First-principles data

CaMgCl4 (C2/m), C2/m order with 67% unlike pairs | hybrid DFT (HSE06) | computed band gap: 6.46 eV
trigonal In5BN6 (No. 157) | GFN1-xTB (tight binding) (remark: without LO-TO splitting) | top optical phonon: 739 cm⁻¹
MnVO4 (Cmmm), +2% biaxial strain in the (001) plane | DFT (PBE) (remark: doubtful) | density of states within about 0.2 eV of the Fermi level: 0.439 states/eV per atom | spin polarisation near the Fermi level: 10.69 % | energy relative to the unstrained cell: 7.728 meV/atom
cubic CeOTe (No. 216) | DFT (PBEsol) (remark: doubtful) | mean electron mass: 4.67 electron masses
trigonal MgZn2SSe2 (No. 156) | PET-OMat-S (machine-learned potential) | volume: 23.5 Å³ per atom
trigonal ordered Sn0.5Si1.5Ge3Pb (No. 157), biaxially strained by -1.6% in the (0001) plane | HSE03 | computed band gap: 0.00 eV
orthorhombic ordered W0.5Mo0.5 (No. 40), +3.6% equibiaxial strain in (010), other strain components zero | DFT (PBEsol) | density of states within about 0.2 eV of the Fermi level: 0.515 states/eV per atom | energy relative to the unstrained cell: 76.57 meV/atom | mean in-plane stress, positive in tension: 20.16 GPa
trigonal ordered Si0.5Ge0.5 (No. 156), +1% [1-100] uniaxial strain, lateral dimensions fixed | PET-OMat-S+D3(BJ) (machine-learned potential) | energy relative to the unstrained cell: 1.036 meV/atom | uniaxial stress, positive in tension: 1.506 GPa
monoclinic Se (No. 12) | PBE+D3(BJ) | lattice constant a: 6.729 Å | lattice constant b: 3.790 Å | lattice constant c: 5.166 Å | density: 5.974 g/cm³ | mean distance to the nearest neighbour: 2.665 Å | β of the conventional cell: 91.26 ° [experiment: Se (gray (metallic), hexagonal, P3121): density 4.81 g/cm³ (293 K)]
tetragonal ordered ZnS0.25Se0.5Te0.25 (No. 82), under uniaxial strain of +0.75% in the [100] direction | HSE06@PBE | computed band gap: 2.05 eV
cubic lead niobium oxide (PbNbO3) (No. 221) | DFT (PBEsol) | energy of formation: -2.06 eV per atom
ZrSiO4 (F-43m) | DFT (PBEsol) | lowest optical phonon at the zone centre (negative if imaginary): 46.50 cm⁻¹
Au (Fm-3m), +1.5% biaxial strain in the (001) plane | EAM (force field) | volume: 16.9 Å³ per atom [experiment: unstrained Au (Fm-3m): volume 16.96 Å³/atom (diffraction)]
trigonal CdSiAsCl (No. 156), at 2 GPa | rev-vdW-DF2 | volume: 24.4 Å³ per atom
orthorhombic tridymite (SiO2) (No. 20), under uniaxial strain of +1.5% in the [100] direction | PBEsol+D3 | energy relative to the unstrained cell: 0.533 meV/atom | uniaxial stress, positive in tension: 0.856 GPa
gamma-Si3N4, applied [001]–[110] shear of +3.6% | DFT (PBE) | energy relative to the unstrained cell: 11.15 meV/atom | shear stress: 11.75 GPa